[GGA-PBEsol] Hf5CrCo4 (P4/mmm, tetragonal): volume = 15.3 Å³ per atom
[HSEsol] NiAg5In4 (C2/m, monoclinic), (001) in-plane biaxial strain of +2.4%: volume = 20.4 Å³ per atom
[PET-OMat-S (machine-learned potential)] A15 V3Ir (Pm-3n, cubic): volume = 13.7 Å³ per atom [measured: volume 13.70 Å³/atom (diffraction)]
[r²SCAN] Ag2CdHfSSe3 (Amm2, orthorhombic): volume = 27.1 Å³ per atom
[HSE] SrCaP4 (C2, monoclinic): volume = 22.6 Å³ per atom
[MACE-MPA-0 (machine-learned potential)] Mg2Zn3S5 (Imm2), -0.5% uniaxial strain along [010]: volume = 21.3 Å³ per atom
[r²SCAN] Sc2GeSe4 (C2/m): volume = 24.5 Å³ per atom
[GGA-PBEsol] magnesium monosulfide (F-43m, cubic): volume = 22.5 Å³ per atom [measured: MgS (Fm-3m): volume 17.61 Å³/atom (diffraction)]